HSE06 hybrid DFT run on cubic SrTiO3 (Pm-3m), +1.5% biaxial strain in the (001) plane finished: calculated smallest direct gap = 3.637 eV [expt.: unstrained SrTiO3 (Pm-3m): smallest direct gap = 3.85 eV (spectroscopic ellipsometry at room temperature)]
GGA-PBE run on Be2InN2Cl (P-6m2), in the Be2YN2Cl lattice (remark: doubtful) finished: mean electronic relative permittivity = 6.585, long-wavelength refractive index (mean over directions) = 2.566
SCAN run on ordered Hf0.2Zr0.8O2 (I4/mmm), (001) in-plane biaxial strain of -2.25%, no out-of-plane cell relaxation finished: mean electron mass = 0.75 electron masses
GGA-PBE run on HfNb3O8 (Immm), biaxially strained by -0.8% in the (001) plane finished: density of states within about 0.4 eV of the Fermi level = 0.466 states/eV per atom
GGA-PBEsol run on LiNbNCl (P-6m2) (remark: doubtful: the k-mesh, or the interpolation on it, may be too coarse) finished: density of states within about 0.2 eV of the Fermi level = 0.525 states/eV per atom
r²SCANh run on SrZrO2Te (P4/mmm) finished: calculated band gap = 2.75 eV
r2SCAN meta-GGA run on ordered Sc0.75Al0.25N (C2/m), biaxially strained by -1.6% in the (001) plane finished: volume = 10.4 Å³ per atom
GGA-PBE run on TaMoO4 (P21/c) finished: density of states within about 0.4 eV of the Fermi level = 0.280 states/eV per atom, spin polarisation near the Fermi level = 31.71 %, largest spin moment on one atom = 2.363 μB